DFT results

Compound, Space group, Case, Method, Remark, Result, experiment
CuBC4N4, P-43m, "Mo substituting for Cu, 1 in 4", HSE12s, doubtful: the cell's symmetry or starting geometry may have kept it from a lower structure, calculated gap between filled and empty levels 0.303 eV, -
CaCoTeO6, P312, -, WC, -, density of states within about 0.4 eV of the Fermi level 0.431 states/eV per atom; spin polarisation near the Fermi level -70.22 %; largest spin moment on one atom 0.660 μB, -
Ca3Cu4, "R-3, no. 148", "Fe_Cu defect (site 1 of 3), sublattice concentration 1/16", r2SCAN, -, density of states within about 0.4 eV of the Fermi level 0.434 states/eV per atom; spin polarisation near the Fermi level -2.90 %; net spin moment of the cell 2.071 μB; largest spin moment on one atom 2.801 μB, -
β-Li3O4P, -, "Br_O defect (site 3 of 3), sublattice concentration 1/16", GW (G₀W₀@r2SCAN), doubtful, calculated widest gap near the Fermi level 3.577 eV, "undoped Li3O4P (Pnma): optical gap = 8.16 eV (single crystal, 293 K, optical absorption edge at K = 100 cm-1)"
RhTi3Zn2, "P4mm, no. 99", -, r2SCAN, -, density of states within about 0.4 eV of the Fermi level 0.657 states/eV per atom, -
TiPdP, Pnma, "(001) surface, 14.6 Å film", HSE12s, -, work function 3.77 eV, -
S2SeY3, "P-3m1, no. 164", "N_i^{0} defect, pure-element reservoirs, 24-atom supercell", r2SCAN, -, defect formation energy -0.93 eV, -
Sn3Ge3Se2Te4, P1, "Al substituting for Ge (site 3 of 3), 1 in 6", HSE06, -, calculated gap between filled and empty levels 0.000 eV, -
AlCoCuTi, "F-43m, no. 216", "Hf_Ti defect, sublattice concentration 1/8", LDA, -, density of states within about 0.4 eV of the Fermi level 0.754 states/eV per atom, -
AlMn2Mo, -, "(110)-oriented slab, roughly 8 Å in thickness, outermost Al sites occupied by In", LDA, -, net moment 0.53 μB per atom, -
ullmannite NiSSb, -, "As_Sb defect, sublattice concentration 1/8", r2SCAN, -, lattice constant a 5.901 Å; mean distance from the doped site to its 4 nearest neighbours 2.419 Å; change in volume per atom -1.477 %, -
F4NiSr, "Cmc21, no. 36", "(010) surface, 14.3 Å thick layer", r2SCAN, not the ground state, surface energy 0.45 J/m², -
vacancy-ordered double perovskite Br6Rb2Sn, -, -, MACE-MPA-0+D3(BJ) (machine-learned potential), -, volume 33.7 Å³ per atom, -
BiLi4Rb2Sb, "Pmm2, no. 25", "V_Rb^{0} defect (site 2 of 2), 32 atoms per supercell", LDA, doubtful, net spin moment of the cell 0.000 μB; largest spin moment on one atom 0.000 μB, -
TiNiP, Pnma, -, r2SCAN, -, density of states within about 0.4 eV of the Fermi level 0.636 states/eV per atom, -
Al5GaIn2P6Sb2, "Cm, no. 8", -, PET-OMAD-S (machine-learned potential), -, longitudinal speed of sound in a polycrystal 5.324 km/s; transverse speed of sound in a polycrystal 2.811 km/s; elastic Debye temperature 326.2 K, -
In3As2Sb, Cmc21, -, PBEsol, -, calculated gap between filled and empty levels 0.000 eV, -
AsRuTe, "P21/c, no. 14", -, HSE06, -, calculated band gap 1.64 eV, -
ordered AlP0.8Sb0.2, "Cm, no. 8", "V_P^{0} defect (site 3 of 4), 50 atoms per supercell", HSE06, doubtful: two programs disagree under PBEsol, net spin moment of the cell 1 μB, -
TaTi3, "Imm2, no. 44", "(100) surface, 4.2 Å thick layer", PBEsol, -, surface energy 2.18 J/m², -
AgBi8Cu3Pt4, "P-3m1, no. 164", -, optB88-vdW, -, density of states within about 0.4 eV of the Fermi level 0.397 states/eV per atom, -
RbNaCdO2, -, "(001) film, about 7 Å thick (on the ordered crystal's own axes), with Tl for the outermost Rb", HISS, -, ionization potential 5.07 eV, -
Cu9Mg2Sc, "C2/m, no. 12", "V_Mg^{0} defect, pure-element reservoirs, 36-atom supercell", HSE06, doubtful: it includes the strain energy of another functional's geometry, defect formation energy 1.61 eV, -
Se10Sn2TiZr2, "P3m1, no. 156", "In_Sn defect (site 1 of 2), sublattice concentration 1/6", MS1, -, calculated gap between filled and empty levels 0.000 eV, -
CaHgO2, "R-3m, no. 166", "(11-20) surface, 3.6 Å thick layer", PBEsol, -, surface energy 0.49 J/m², -
Y2Sc3In2N7, I4mm, -, PET-MAD-S 1.6 (machine-learned potential), -, shear modulus (Hill average) 120.8 GPa; Young's modulus (Hill average) 291.3 GPa; elastic constant C11 337.7 GPa; elastic constant C12 65.10 GPa; elastic constant C13 99.19 GPa; elastic constant C33 284.2 GPa, -
ordered GaP0.75Sb0.25, "Cm, no. 8", "(010) surface, 5.9 Å thick layer", r2SCAN, -, electron affinity 4.88 eV, -
Zn2SeTe, Cm, "(010) surface, 6.2 Å film", HSE06, -, surface energy 0.32 J/m², -
CoSnTi4, "P4/mcc, no. 124", "(101) surface, 8.0 Å thick layer", PET-OMat-S (machine-learned potential), -, surface energy 1.28 J/m², -
Fe2Ta5Ti, "P-4m2, no. 115", -, HISS, -, density of states within about 0.4 eV of the Fermi level 0.580 states/eV per atom, -
CrPt2, "Fmmm, no. 69", "B_i^{0} defect, 36 atoms per supercell", r2SCAN, -, density of states within about 0.4 eV of the Fermi level 0.667 states/eV per atom; spin polarisation near the Fermi level 0.64 %; net spin moment of the cell 0.101 μB; largest spin moment on one atom 2.950 μB, -
Al7Co2Fe2, "C2/m, no. 12", "(010) surface, 3.7 Å thick layer", HSE03, -, net moment 0.77 μB per atom, -